{"formula": "Rh₂ZnGe", "sg": "Fm3̄m, No. 225", "xc": "rev-vdW-DF2", "V/N [Å3/atom]": 14}
{"formula": "full-Heusler Co₂MnSb", "case": "at 3 GPa", "xc": "r2SCAN", "V/N [Å3/atom]": 13}
{"formula": "TaIrPtNi", "sg": "Pmmm, No. 47", "xc": "r²SCAN+rVV10", "V/N [Å3/atom]": 14}
{"formula": "Y₂GeS", "sg": "R3̄m, No. 166", "xc": "r²SCAN+SOC", "V/N [Å3/atom]": 24}
{"formula": "K₃Bi₃Te₂SSe₃", "sg": "Cm, No. 8", "xc": "HSE06", "V/N [Å3/atom]": 32}
{"formula": "CuSn", "sg": "P6/mmm, No. 191", "xc": "TM", "V/N [Å3/atom]": 18, "observed": "CuSn (P63/mmc): volume = 19.33 Å³/atom (diffraction)"}
{"formula": "BaWS₄", "sg": "I4₁/a, No. 88", "xc": "r²SCAN+SOC", "V/N [Å3/atom]": 29}
{"formula": "YZrZnCd", "sg": "I4/mmm, No. 139", "xc": "vdW-DF", "V/N [Å3/atom]": 23}
{"formula": "LuBiO₂", "sg": "R3̄m, No. 166", "xc": "HSE06", "V/N [Å3/atom]": 18}
{"formula": "RbCrF₆", "sg": "R3̄, No. 148", "xc": "LDA+U", "V/N [Å3/atom]": 13}
{"formula": "Pb₄SSe₂Te", "sg": "R3m, No. 160", "case": "(112̄0) biaxial strain, ε = +3%", "xc": "r2SCAN", "V/N [Å3/atom]": 31}
{"formula": "MnCdSe2", "sg": "R-3m", "xc": "optPBE-vdW", "V/N [Å3/atom]": 24}